Computed values

We ran r2SCAN+U on NaSmCoWO6 (P21) (at 600 K) and found that its median mean free path of heat carriers is 18 nm, its median heat-carrier speed is 2.7 km s⁻¹ and its median lifetime of the phonons responsible for heat conduction is 6.3 ps.

In the lab, BaSnGe3O9 (P-6c2) shows a highest zone-centre phonon of 904 cm⁻¹ (powder, Raman). When BaSnGe$_3$O$_9$ (No. 188) is calculated with r2SCAN meta-GGA (remark: without LO-TO splitting), the highest phonon wavenumber at q = 0 (without LO–TO splitting) is 916 cm⁻¹.